## zirconium disulfide (space group P3̄m1, #164), nanosheet, 3 ML
PBE+D3(BJ) results
computed band-gap energy: 1.0 eV
observed: bulk ZrS2 (P-3m1): band gap 1.78 eV (single crystal, optical absorption)

## Sc2YN3 (space group I4/mmm), (110) surface, 9.3 Å film
DFT (PBE) results
remark: doubtful: it includes the strain energy of another functional's geometry
surface energy σ: 1.0 J/m²

## L12 Pd₃Lu, neutral antisite Pd on the Lu sublattice (Pd_Lu), 32-atom simulation cell
DFT (PBEsol) results
remark: doubtful
D(E) averaged from about 0.4 eV below to about 0.4 eV above E_F: 0.669 states/eV per atom

## cadmium telluride (space group P3m1, #156), Bi on the Te site (Bi_Te), 1 out of 18
DFT (PBEsol) results
remark: doubtful
total spin moment m_s of the cell: 0.499 Bohr magnetons
largest on-site spin moment: 0.104 Bohr magnetons

## BiSbSe₃ (space group R3m, #160), nanosheet, 1 ML
PBE+D3(BJ) results
remark: doubtful
IP: 5.6 eV

## Cd₂PI (space group P3m1, #156), (112̄0) surface, 8.7 Å thick film
DFT (PBEsol) results
average nearest-neighbor distance ⟨d_NN⟩: 2.564 Å
slab thickness between the outermost nuclei: 7.277 Å
shortest nearest-neighbor distance: 2.424 Å

## B1 silver chloride, (001) surface, 10.9 Å thick film
DFT (PBEsol) results
average nearest-neighbor distance ⟨d_NN⟩: 2.692 Å
slab thickness between the outermost nuclei: 8.349 Å
shortest nearest-neighbor distance: 2.666 Å

## titanium monosilicide (space group Cmmm, #65), (100) surface, 9.0 Å thick film
DFT-LDA results
computed band-gap energy: 0.0 eV
observed: bulk TiSi (Pnma): band gap 0 eV (metallic, no gap)

## Al₁₂W₂NbTi (space group I4/mmm, #139), neutral antisite Ti on the W sublattice (Ti_W), 32-atom simulation cell
r2SCAN meta-GGA results
D(E) averaged from about 0.4 eV below to about 0.4 eV above E_F: 0.232 states/eV per atom

## V₂InMnO₈ (space group C2/m, #12)
DFT-LDA results
E_f: -2.3 eV per atom

## trigonal Se (space group P3221), neutral O interstitial, 27-atom cell
RPBE results
computed width of the largest electronic gap close to E_F: 0.371 eV
computed gap between the highest occupied and lowest unoccupied levels: 0.371 eV
observed: undoped Se (P3121): band gap 1.8 eV (298 K)

## rocksalt lead sulfide, (001) surface, 11.8 Å thick film
PW91 results
computed minimum vertical band gap: 1.247 eV
observed: bulk PbS (rocksalt, Fm-3m): smallest direct gap 0.41 eV (300 K)

## α-lead(II) oxide (space group P4/nmm, #129), neutral vacant Pb site (Va_Pb), O-rich case, periodic cell with 32 atoms
DFT-LDA results
E_form: 1.5 eV

## In3Al2As2Sb3 (space group Imm2), (100) surface, 8.9 Å film
DFT (PBE) results
surface energy σ: 0.4 J/m²

## NiCo₂Fe (space group P4/mmm, #123)
DFT (PBEsol) results
single-crystal elastic constant C13: 193.0 GPa
single-crystal elastic constant C33: 299.9 GPa
single-crystal elastic constant C44: 170.9 GPa
largest on-site spin moment: 2.583 Bohr magnetons
Poisson's ratio (Voigt–Reuss–Hill average): 0.300

## C15 Bi₂K, Ag on the Bi site (Ag_Bi), 1 out of 16
r2SCAN meta-GGA results
remark: doubtful: the k-mesh, or the interpolation on it, may be too coarse
ΔE_sub: 0.8 eV

## fluorite-type platinum dialuminide
r2SCAN meta-GGA results
cell parameter a: 5.901 Å
observed: a = 5.92 Å (cF12)

## niobium phosphide (space group I4₁md, #109)
r2SCAN meta-GGA results
E_f: -1.1 eV per atom

## ordered Ta₀.₂₅Nb₀.₇₅N (space group Imm2, #44), (100) surface, 5.9 Å thick film
PET-MAD-S 1.6 (machine-learned potential) results
surface energy σ: 2.6 J/m²

## Ga₂InAs₃ (space group Imm2, #44), (100) surface, 10.2 Å thick film
DFT (PBE) results
computed minimum vertical band gap: 0.793 eV

## ordered MoS₀.₇₅Te₁.₂₅ (space group Pm, #6)
PBE+D3(BJ) results
E_f: -0.4 eV per atom

## Co2PtPd (space group Pmmm)
DFT (PBE) results
cell parameter a: 2.679 Å
lattice parameter b: 3.732 Å
c: 5.362 Å
crystallographic density D_x: 12.99 g/cm^3
average nearest-neighbor distance ⟨d_NN⟩: 2.651 Å
shortest nearest-neighbor distance: 2.642 Å

## NbTaK₂O₆ (space group Fm3̄m, #225), neutral vacant O site (Va_O), 30-atom simulation cell
DFT (PBE) results
remark: doubtful: the moment doesn't fit the electron count, so bands are partly filled on this k-mesh
total spin moment m_s of the cell: 1.051 Bohr magnetons
largest on-site spin moment: 0.278 Bohr magnetons

## Sn₂AgCo (space group Pmn2₁, #31), (100) surface, 5.8 Å thick film
DFT (PBE) results
D(E) averaged from about 0.2 eV below to about 0.2 eV above E_F: 0.838 states/eV per atom